First-principles data

Task: estimate the DFT (r2SCAN) result for In<sub>2</sub>P<sub>2</sub>S<sub>2</sub>Te<sub>5</sub>Se in P1 (ε_[010] = +1%, uniaxial).
Answer: softest optical mode frequency at q = 0 (negative if unstable) 29.26 cm-1

Task: estimate the DFT (LDA) result for TiAs (titanium arsenide) in P4/nmm.
Answer: DOS within ~0.2 eV of E<sub>F</sub> 0.669 states/eV per atom and mean Fermi velocity ⟨v<sub>F</sub>⟩ 3.800 10⁵ m/s

Q: What does HISS give for Cs<sub>2</sub>TiF<sub>4</sub>Cl<sub>2</sub> in C2/m (at 1 GPa)?
A: The calculated minimum vertical band gap is 5.674 eV.

Q: What does HISS give for AlZrSiN in P63mc?
A: The DOS within ~0.2 eV of E<sub>F</sub> is 0.453 states/eV per atom.

Task: estimate the r²SCAN+rVV10 result for HfSSe in C2/m.
Answer: average volume per atom 24.6 Å³ per atom

Q: What does hybrid DFT (HSE06) give for Sr<sub>2</sub>RuH<sub>6</sub> in Fm-3m (biaxial ε<sub>∥</sub> = +1%, (001) plane)?
A: The calculated E<sub>g</sub> is 3.65 eV.

Q: What does HSEsol+SOC give for Ag2HgSiSeTe3 in Cm?
A: The calculated minimum vertical band gap is 0.601 eV and the harmonic mean of the directional hole effective masses is 0.157 m0.

Task: estimate the DFT (r2SCAN) result for L12 Ni<sub>3</sub>Fe in Pm-3m (+2.4% biaxial (001) strain at constant perpendicular cell length).
Answer: total magnetic moment per atom 1.34 μB/atom
As measured, unstrained Ni3Fe (Cu3Au type, Pm-3m) has a saturation moment per atom of 1.2 μB (0 K, ordered state).

Task: estimate the BLYP result for ZrNi<sub>2</sub>Si<sub>2</sub> in I4/mmm (uniaxial [001] strain of +1.5%, laterally clamped).
Answer: DOS within ~0.2 eV of E<sub>F</sub> 0.621 states/eV per atom, strain energy per atom 2.264 meV/atom and uniaxial stress (tension positive) 3.439 GPa

Q: What does MVS give for BeTe in P42/mnm (+2% uniaxial strain along [110])?
A: The calculated E<sub>g</sub> is 2.58 eV.
In experiments on unstrained BeTe (zincblende, F-43m), the band gap is 2.7 eV.

Task: estimate the hybrid DFT (HSE06) result for KNaMg2Sn4O10F2 in C2/m.
Answer: E<sub>f</sub> -1.96 eV per atom

Q: What does DFT (r2SCAN) give for SrRh<sub>3</sub>Zn<sub>2</sub> in P6/mmm?
A: The average volume per atom is 17.4 Å³ per atom.

Q: What does RS-DDH give for FeSeS in Pmn21 (+2.25% shear strain between [010] and [001])?
A: The calculated E<sub>g</sub> is 1.19 eV.

Q: What does r²SCAN+D3(BJ) give for HfPtSSe<sub>3</sub> in P3m1 (biaxial ε<sub>∥</sub> = +1.5%, (0001) plane)?
A: The strain energy per atom is 5.372 meV/atom and the mean in-plane normal stress in the tension-positive convention is 2.468 GPa.

Q: What does r²SCAN-L give for RuN2 in Pnnm (at 3 GPa)?
A: The DOS within ~0.2 eV of E<sub>F</sub> is 0.385 states/eV per atom.

Task: estimate the DFT (r2SCAN) result for Hg<sub>8</sub>SSe<sub>7</sub> in P3m1.
Answer: average volume per atom 29.1 Å³ per atom

Q: What does DFT-PBEsol give for CuNbO<sub>3</sub> in C2/m (+2% biaxial (001) strain at constant perpendicular cell length)?
A: The softest optical mode frequency at q = 0 (negative if unstable) is 39.23 cm-1.

Q: What does HISS give for B2 RhGa (remark: without LO-TO splitting)?
A: The highest optical phonon frequency at Γ is 194 cm-1.

Task: estimate the DFT (r2SCAN) result for CuAgV2O6 in R3.
Answer: E<sub>f</sub> -1.85 eV per atom

Task: estimate the DFT-PBEsol result for CoPS (cobalt phosphosulfide) in Pmn2<sub>1</sub> (ε_[100] = +1%, uniaxial) (remark: without LO-TO splitting).
Answer: highest optical phonon frequency at Γ 462 cm-1

Task: estimate the DFT (LDA) result for Cd<sub>5</sub>S<sub>3</sub>Te<sub>2</sub> in I-4m2.
Answer: average volume per atom 27.8 Å³ per atom

Q: What does DFT (LDA) give for BaMgBiBr in R-3m?
A: The harmonic mean of the directional hole effective masses is 0.288 m0.

Task: estimate the PET-OMAD-S (machine-learned potential) result for Mg<sub>2</sub>AgGaTe<sub>4</sub> in I-42m (ε_[001] = +1.5%, uniaxial).
Answer: strain energy per atom 0.640 meV/atom and uniaxial stress (tension positive) 0.427 GPa

Q: What does rVV10 give for TiTeHBr in R3m (on the lattice of ZrTeHBr)?
A: The calculated E<sub>g</sub> is 0.96 eV.